DFT results

La<sub>3</sub>MgO<sub>5</sub>Cl (P4/nmm, No. 129) | DFT (r2SCAN) | volume: 16.1 Å³ per atom
hexagonal La<sub>2</sub>O<sub>2</sub>S (P-3m1, No. 164) | DFT (r2SCAN) | volume: 19.9 Å³ per atom [lab value: volume = 19.70 Å³/atom (diffraction)]
Rb3YV2O8 (P-3m1) | DFT (r2SCAN) | volume: 17.5 Å³ per atom
ZrTe<sub>3</sub> (P2<sub>1</sub>/m, No. 11) | rev-vdW-DF2 | volume: 29.1 Å³ per atom [lab value: volume = 28.95 Å³/atom (293 K, diffraction)]
AcGaSi (Pmma, No. 51) | DFT (r2SCAN) | volume: 24.5 Å³ per atom
MgPt<sub>2</sub> (I4/mcm, No. 140) | DFT-PBE | volume: 16.2 Å³ per atom
Nd<sub>3</sub>AlTi<sub>3</sub>O<sub>12</sub> (P1, No. 1) | DFT (r2SCAN) | volume: 11.8 Å³ per atom
Li<sub>2</sub>CN<sub>2</sub> (I4/mmm, No. 139) | r²SCAN+rVV10 | volume: 11.5 Å³ per atom [lab value: volume = 11.78 Å³/atom (diffraction)]
SrGa2S4 (Cccm) | DFT (r2SCAN) | volume: 23.9 Å³ per atom
NaYPo2 (P-3m1) | r²SCAN+rVV10 | volume: 33.7 Å³ per atom
LaPd<sub>3</sub>Se<sub>4</sub> (Pm-3n, No. 223) | r²SCAN+rVV10 | volume: 21.9 Å³ per atom
ThAsS (P4/nmm, No. 129) | r²SCAN+rVV10 | volume: 22.3 Å³ per atom